Computed values

r²SCAN gives ZnSn2C3N6 (space group C2/m) (at 16 GPa) a V/N of 11.7 Å3/atom.
MACE-MPA-0 (machine-learned potential) predicts that Zn5BeTe6 (space group P3m1) has a V/N of 28.7 Å3/atom.
r²SCAN predicts that GaZrSe (space group P4/nmm) has a V/N of 19.4 Å3/atom.
mBEEF predicts that AlScB4 (space group P6/mmm) (2:2 superlattice) has a formation enthalpy of -0.45 eV per atom.
As measured, CoFe (Pm-3m) has a volume of 11.66 Å³/atom (diffraction). GGA-PBEsol gives B2 CoFe (space group Pm-3m) a V/N of 11.0 Å3/atom.
HSE predicts that CaSe3 (space group Aea2) has a calculated electronic band gap of 0.97 eV.
OFR2 gives AgAsSe (space group P-3m1) a V/N of 25.2 Å3/atom.
PET-OMAD-S+D3(BJ) (machine-learned potential) predicts that GeSiC2 (space group R3m) has a Tr(κL)/3 at room temperature of 194.8 W/mK, a lattice contribution to the thermal conductivity normal to the c axis at room temperature of 220.4 W/mK, a c-axis lattice thermal conductivity at room temperature of 143.5 W/mK and an average lattice thermal conductivity of the isotopically pure crystal at room temperature of 263.4 W/mK.
rev-vdW-DF2 predicts that Zn2Ag2LaMg (space group P-3m1) has a V/N of 20.8 Å3/atom.
GGA-PBEsol predicts that Pd2InF8 (space group C2/m) (+0.5% uniaxial strain along [010]) has a calculated electronic band gap of 0.00 eV.
GGA-PBEsol gives SnAu2Sr (space group R-3m) a formation enthalpy of -0.55 eV per atom.
r²SCAN+rVV10 gives InScGaN3 (space group Imm2) a calculated direct band gap of 1.937 eV.
LDA (VWN)+SOC gives CuRuTi2 (space group P4/mmm) a density of states within about 0.2 eV of the Fermi energy of 0.959 states/eV per atom and a mean magnitude of the group velocity on the Fermi surface of 3.002 10⁵ m/s.
GAM predicts that AlCuMg (space group Cmcm) (remark: doubtful: it relaxed to a cell whose proportions differ from the given one's by over 8%) has a formation enthalpy of 0.05 eV per atom.
GGA-PBEsol predicts that Sr2Ca2Mg2Sb2AsP (space group Cm) has a hole effective mass (harmonic mean over directions) of 0.281 m_e, a shear modulus (VRH average) of 26.14 GPa, a Hill-averaged Young's modulus of 64.50 GPa, a highest Gamma-point phonon wavenumber of the calculated cell of 293.5 cm-1, an energy relative to the composition-weighted average of Sr2Ca2Mg2AsP3 and Sr2Ca2Mg2Sb3As in their Cm forms of 19.41 meV/atom and a VRH Poisson's ratio of 0.234.
PET-OMat-S (machine-learned potential) predicts that TaMn4Os (space group F-43m) has a V/N of 12.4 Å3/atom.
PET-OMat-S (machine-learned potential) gives Mg3CdO4 (space group R-3m) a K0 of 141 GPa.
GGA-PBEsol predicts that Zr3SrBa2O9 (space group P3m1) has a V/N of 14.4 Å3/atom.
GGA-PBEsol gives K2RuO2Cl4 (space group I4/mmm) a formation enthalpy of -1.27 eV per atom.
HSE gives ZnIr2Zr (space group P4/mmm) (-0.75% isotropic strain within the (110) plane) (remark: without LO-TO splitting) a top zone-centre optical mode of 228 cm-1.
In experiments on Au2LaSi2 (I4/mmm), the volume is 19.15 Å³/atom (diffraction). MS0 predicts that Au2LaSi2 (space group I4/mmm) has a V/N of 19.1 Å3/atom.
r²SCAN gives Ga3B2Sb5 (space group Imm2) a V/N of 24.1 Å3/atom.
EAM (force field) predicts that CuCo3NiTa (space group R3m) has a highest Gamma-point phonon wavenumber of the calculated cell of 457.1 cm-1 and an energy relative to the composition-weighted average of TaNiCu4 and TaNiCo4 in their F-43m forms of 7.574 meV/atom.
GAM gives La3BiO3 (space group C2/m) a V/N of 23.6 Å3/atom.